How well do first-principles methods describe C7H8ClNO6 (P-1)?

Volume: calculated: r2SCAN+rVV10 9.37 Å³/atom | experiment: 9.93 Å³/atom (223 K, diffraction)